As measured, Al2O3 (R-3c) has a band gap of 9.57 eV (at an unstated temperature, by vacuum ultraviolet spectroscopy). We ran PBE0 on α-Al2O3 [R-3c, rhombohedral] and found that its calculated minimum direct band gap is 8.727 eV.

When niccolite (NiAs) is calculated with DFT-PBE, the average DOS within approximately ±0.2 eV of the Fermi level is 0.604 states/eV per atom and the average Fermi velocity is 5.221 10⁵ m/s.

We ran HSE06@PBE on schuetteite (Hg3SO6) [P3121, trigonal] (-1.2% biaxial strain in the (0001) plane) and found that its calculated bandgap energy is 2.16 eV.

When Pd (+0.5% uniaxial strain along [111]) is calculated with PET-OMAD-S (machine-learned potential), the E_strain is 0.212 meV atom⁻¹ and the uniaxial stress (tension positive) is 0.897 GPa.

We ran DFT-PBEsol on rhombohedral MgBeZn2S4 [R3m, rhombohedral] (+1.2% uniaxial strain along [1-100]) and found that its me* is 0.22 m₀.

When trigonal Na3LiS4 [P-3m1, trigonal] (-2.4% biaxial strain in the (0001) plane) is calculated with vdW-DF-cx, the harmonic mean of the directional hole effective masses is 1.420 m₀.

We ran rSCAN on Ga3Al2As5 [Imm2] and found that its harmonic mean of the directional hole effective masses is 0.178 m₀.

Measurements on MgRh6P4 (P-6m2) find a = 7.029, c = 3.519 Å (X-ray diffraction). We ran DFT-PBEsol on hexagonal MgRh6P4 [P-6m2, hexagonal] and found that its cell length a is 6.991 angstrom, its c-axis length is 3.516 angstrom, its density is 8.543 g/cc and its mean distance to the closest neighbouring atom is 2.404 angstrom.

When rhombohedral LaYGa2O6 [R32, rhombohedral] is calculated with DFT-r2SCAN (remark: doubtful: it includes the strain energy of another functional's geometry), the E_form is -2.94 eV/atom.

We ran r2SCAN+D3(BJ) on AgBiSCl2 [Cmcm] and found that its calculated minimum direct band gap is 1.334 eV.

We ran DFT-PBE on orthorhombic HfWV2O8 [Cmmm, orthorhombic] (no spin) and found that its mean atomic volume is 11.1 A^3/atom.

When rhombohedral AlB4N5 [R3m, rhombohedral] (+2% biaxial strain in the (10-10) plane) is calculated with DFT-PBEsol, the harmonic mean of the directional hole effective masses is 0.928 m₀, the E_strain is 12.98 meV atom⁻¹ and the average in-plane stress (σxx + σyy)/2 (tensile > 0) is 15.24 GPa.

When paraelectric LiTaO3 (+4.5% biaxial strain in the (0001) plane, other dimensions held) is calculated with PET-OMat-S+D3(BJ) (machine-learned potential), the E_strain is 41.56 meV atom⁻¹ and the average in-plane stress (σxx + σyy)/2 (tensile > 0) is 12.24 GPa.

When trigonal CaGaSiH [P3m1, trigonal] is calculated with DFT-r2SCAN, the calculated minimum direct band gap is 1.552 eV.

In the lab, Li2SrSiO4 (P3121) at ambient pressure shows a = 5.023, c = 12.457 Å. We ran DFT-PBEsol on Li2SrSiO4 [P3121] (at 5 GPa) and found that its cell length a is 4.927 angstrom, its c-axis length is 12.26 angstrom, its density is 3.743 g/cc, its mean distance to the closest neighbouring atom is 1.812 angstrom, its shortest Li–neighbor distance in the first coordination shell is 1.889 angstrom and its maximum distance from Li to its first-shell neighbors is 1.969 angstrom.

We ran PET-OMat-S (machine-learned potential) on IrPtGe2 [Pmn21] (at 12 GPa) and found that its mean atomic volume is 15.3 A^3/atom.

We ran PET-OMat-S (machine-learned potential) on Pt2CoNi2Al5 [C2/m] (-0.8% uniaxial strain along [010]) and found that its E_strain is 0.314 meV atom⁻¹ and its uniaxial stress (tension positive) is -0.985 GPa.

When hexagonal Mn3Ge [P63/mmc, hexagonal] is calculated with DFT-PBEsol, the mean atomic volume is 11.5 A^3/atom.

When CdZnTe2 [P-4m2] is calculated with DFT-PBEsol, the mean atomic volume is 30.9 A^3/atom.

We ran DFT-HSE06 on MgMn3F8 [Immm] and found that its net spin moment is 0.42 Bohr magnetons per atom.

When rhombohedral AgNiAsI [R3m, rhombohedral] is calculated with DFT-PBE, the mean atomic volume is 22.4 A^3/atom.

We ran DFT-PBEsol on monoclinic ScCu2AlO4 [C2/m, monoclinic] (+4.5% shear strain between [010] and [100]) and found that its E_strain is 1.893 meV atom⁻¹ and its shear component of the stress tensor is 1.199 GPa.

When trigonal WMoTe4 [P-3m1, trigonal] (-1% uniaxial strain along [0001]) is calculated with rev-vdW-DF2, the average lateral strain is 0.082 %.

When cubic Ba2BiSbO6 (+1.2% biaxial strain in the (001) plane) is calculated with DFT-PBE, the me* is 0.31 m₀.

We ran DFT-r2SCAN on rhombohedral In [R-3m, rhombohedral] and found that its average DOS within approximately ±0.4 eV of the Fermi level is 0.382 states/eV per atom.

We ran DFT-PBE on rhombohedral YAl3O6 [R3, rhombohedral] and found that its calculated bandgap energy is 5.12 eV.

When orthorhombic HfNb7C2N6 [Pmm2, orthorhombic] (-2.4% biaxial strain in the (100) plane) is calculated with DFT-r2SCAN, the average DOS within approximately ±0.4 eV of the Fermi level is 0.399 states/eV per atom, the E_strain is 32.21 meV atom⁻¹ and the average in-plane stress (σxx + σyy)/2 (tensile > 0) is -20.32 GPa.

We ran DFT-PBE on orthorhombic TaVSe5 [Pmm2, orthorhombic] and found that its mean atomic volume is 34.5 A^3/atom.

When tetragonal RuMo4 [I4/mmm, tetragonal] (at 3 GPa) is calculated with LDA (VWN), the calculated bandgap energy is 0.00 eV.

We ran DFT-PBEsol on trigonal Ga3SbAs2 [P3m1, trigonal] (remark: doubtful: the k-mesh, or the interpolation on it, may be too coarse) and found that its longitudinal acoustic velocity (polycrystalline average) is 4.390 km/s, its speed of sound (shear waves, polycrystal) is 2.429 km/s and its elastic-constant Debye temperature TD is 276.9 K.

We ran DFT-PBEsol on cubic ZrCl [F-43m, cubic] and found that its density of states at the Fermi energy is 1.469 states/eV per atom.

Experiment gives Sn (I41/amd) a bulk modulus of 56.82 GPa (diamond anvil XRD). When hcp Sn [P63/mmc, hexagonal] is calculated with GFN1-xTB (tight binding), the bulk elastic modulus is 186 GPa.